Crystal  Symmetry  System  Theory  Theoretical band gap [eV]  measured
CsAgBr2I  I4/mmm  -  HSE  0.00  -
Sr10N4SeS3  No. 1  -2% isotropic strain within the (010) plane  GGA-PBEsol  0.78  -
Ti2Cu3  No. 129  +2.4% isotropic strain within the (001) plane  GGA-PBEsol  0.00  -
Sc2AuAl  No. 123  -  HSE  0.00  -
MnBr2  C2/m  -  evGW0@r²SCAN  6.66  MnBr2 (P-3m1): band gap = 5.1 eV (film, 2 layers, 1.7 K, scanning tunnelling spectroscopy)
Ge3Si  No. 12  +1.5% strain along the [100] axis, no transverse cell relaxation  HSE06@PBE  0.85  -
HfGeN2O  No. 9  -  r²SCAN  3.90  -
NbSnTeS2Se  No. 8  -  rVV10  0.00  -
Ti3MoCo2Si3  Amm2  +2% biaxial strain in the (001) plane  HSEsol+SOC  0.00  -
Ca2PtNi3  No. 166  -  HSE  0.00  -
ε-Bi2O3  Pccn  -  r²SCAN  2.68  Bi2O3 (cubic): band gap = 2.9 eV (300 K, approximate)
Hf3Si4C7  R3m  -  HSE  1.61  -
Pb3SnSe4  I4/mmm  -  LDA  0.00  -
B-tantalum(V) oxide  -  ε_biax = +2% in the (100) plane, all other strains zero  evGW@r²SCAN  5.22  unstrained Ta2O5 (phase not stated): band gap = 4.0 eV (approximate)
Sc5PSe4  No. 87  +1.6% strain along the [100] axis, no transverse cell relaxation  GGA-PBEsol  0.00  -
ZrTiWTe6  No. 162  -  HSE  0.00  -